First-principles data

Task: estimate the rev-vdW-DF2 result for a silver-on-hafnium substitution in HfNi2Si2 (I4/mmm) (1 out of 5).
Answer: DOS within ~0.4 eV of EF 0.537 states/eV per atom

Task: estimate the DFT (r2SCAN) result for Rb2K2CdP2 (R-3m).
Answer: V/N 38.3 Å3/atom

Q: What does DFT (r2SCAN) give for a (100) slab of Zr2AuAg (I4/mmm) (d_slab = 6.3 Å) (remark: doubtful)?
A: The DOS within ~0.2 eV of EF is 1.147 states/eV per atom.

Q: What does r2SCAN+rVV10 give for a (110) slab of Fe4Co5 (I4/mmm) (d_slab = 11.9 Å)?
A: The DOS within ~0.2 eV of EF is 0.593 states/eV per atom, the DOS spin polarization near EF is -57.01 % and the largest local magnetic moment (spin contribution) is 3.121 Bohr magnetons.

Q: What does DFT (r2SCAN) give for a gold-on-zinc substitution in La2CoZnBi (P4/mmm) (1 out of 6) (remark: doubtful: it includes the strain energy of another functional's geometry)?
A: The ΔE_sub is 0.10 eV.

Task: estimate the ωB97X result for Li2HfTiRh2Pb2 (P-4m2).
Answer: strong optical absorption onset E_onset at 10 μm⁻¹ 5.677 eV, reflectance R at λ = 589 nm 26.78 %, optical constant n at 589 nm 3.145, k (589 nm) 0.000, optical constant n at 193 nm 4.868 and k (193 nm) 2.984

Task: estimate the DFT (r2SCAN) result for a (11-20) slab of AgCuZn2 (R-3m) (d_slab = 8.2 Å) (remark: doubtful).
Answer: DOS within ~0.2 eV of EF 0.284 states/eV per atom

Task: estimate the DFT (PBEsol) result for Co7Si (Fm-3m).
Answer: a-axis lattice constant 6.917 Å

Q: What does DFT-LDA give for Hf9TiIn2 (P4/mmm)?
A: The DOS within ~0.4 eV of EF is 1.104 states/eV per atom.

Task: estimate the vdW-DF3-opt1 result for TlAgAlF5 (Imm2).
Answer: V/N 17.0 Å3/atom

Task: estimate the RS-DDH result for Ba2CoGe2O7 (P-421m).
Answer: calculated widest DOS gap near the Fermi level EF 4.396 eV, calculated ε(lowest unoccupied) − ε(highest occupied) 4.396 eV and largest local magnetic moment (spin contribution) 2.616 Bohr magnetons
Experimentally, Ba2CoGe2O7 (P-421m) has an ordered moment of 2.81 μB (melilite type, orthorhombic Cmm2 description, single crystal, for Co, 0 K, unpolarized single-crystal neutron diffraction).

Q: What does TM give for the (10-10) surface of PtNi2Al3 (P-3m1) (3.6 Å film)?
A: The workfunction is 4.32 eV.

Q: What does DFT (r2SCAN) give for ScTiMn4 (F-43m) (remark: doubtful)?
A: The a-axis lattice constant is 6.876 Å.

Q: What does hybrid DFT (HSE06) give for RhPd3Ge4 (Pm)?
A: The DOS within ~0.4 eV of EF is 0.216 states/eV per atom.

Task: estimate the hybrid DFT (HSE06) result for neutral aluminum on the magnesium site (next to 2 Cu and 10 Mg) in Mg14CuAl (P-6m2) (48 atoms/cell) (remark: doubtful).
Answer: DOS within ~0.4 eV of EF 0.295 states/eV per atom

Task: estimate the hybrid DFT (HSE06) result for a neutral chlorine vacancy defect (1-fold site) in FeCl4 (iron(IV) chloride) (Cmmm) (supercell of 40 atoms, under iron-rich conditions) (remark: doubtful: it includes the strain energy of another functional's geometry).
Answer: defect formation energy -2.15 eV